First-principles data

With PBE0, we obtain for BaCaZr2O6 in P4/mmm a calculated Eg of 5.5 eV.

Calculations on tetragonal Hf2O8TiZr in I-4, no. 82 (-1.2% (100) biaxial strain) with r²SCAN+D3(BJ) yield a V/N of 11 A^3/atom.

Calculations on monoclinic MgO3Zn2 in Cm, no. 8 (uniaxial strain ε = +0.8% along [100]) with PBE (remark: doubtful: the differences between the cells may be largely numerical noise or rounding) yield a hole eff. mass (directional harmonic avg.) of 0.747 m₀.

With PBEsol, we obtain for tetragonal BGeLiO4 in I-4, no. 82 (+2.4% (001) biaxial strain) (remark: doubtful) a hole eff. mass (directional harmonic avg.) of 4.178 m₀.

With optB88-vdW, we obtain for post-perovskite CaIrO3 (external pressure of 8 GPa) a spin polarisation near the Fermi level of -3.79 %.

With PBEsol, we obtain for HfSiO4 in Fmmm (-1.2% biaxial strain in the (100) plane) a calculated smallest direct gap of 4.553 eV.

With PET-MAD-S 1.6 (machine-learned potential), we obtain for monoclinic AlAsGaN in Pc, no. 7 a V/N of 17 A^3/atom.

Calculations on trigonal Al3B3N4P2 in P3m1, no. 156 with PBE+D3(BJ) yield a unit-cell edge length a of 2.939 angstrom and an avg. NN distance rNN of 1.804 angstrom.

Calculations on tetragonal AlAsIn2P2 in I-4m2, no. 119 with PBEsol yield an elastic stiffness coefficient c13 of 54.03 GPa, an elastic stiffness coefficient c33 of 95.28 GPa and an elastic stiffness coefficient c44 of 43.43 GPa.

Calculations on trigonal GdLaO3 in P3m1, no. 156 (-2% (0001) biaxial strain) with PBE yield a largest atomic spin magnetic moment of 6.772 μ_B, an E(ε) − E(0) of 10.22 meV/atom and a mean in-plane stress (negative in compression) of -5.229 GPa.

Calculations on an ultrathin sheet of SeTa2Te3 with LDA (remark: doubtful) yield an electron work function of 4.8 eV.

When AgInTe2 (I-42d) is measured, the smallest direct gap is 1.12 eV (300 K, absorption). With PBE, we obtain for tetragonal AgInTe2 in I-42d, no. 122 (remark: doubtful: the gap is so narrow that the bands may be crossed or inverted) a calculated smallest direct gap of 0.051 eV.

In experiments on TiO2 (P42/mnm), the volume is 10.38 Å³/atom (diffraction). Calculations on TiO2 in P6222 with PBE+U yield a V/N of 21 A^3/atom.

As measured, ZnO (P63mc) has a band gap of 3.37 eV (powder, 10 K, photoluminescence). Calculations on ZnO in P42/mnm with GW (G0W0@PBE) yield a calculated smallest direct gap of 1.874 eV.

Calculations on monoclinic CdMgTe4Zn2 in Cm, no. 8 (+0.75% (001) biaxial strain) with PBE+D3(BJ) yield a hole eff. mass (directional harmonic avg.) of 0.242 m₀, an E(ε) − E(0) of 0.583 meV/atom and a mean in-plane stress (negative in compression) of 0.369 GPa.

With PBE, we obtain for cubic Ba2O6PbSn in Fm-3m, no. 225 (biaxially strained by +2% in the (001) plane, cell otherwise fixed) (remark: without LO-TO splitting) an ω_max(Γ) of 616 cm^-1.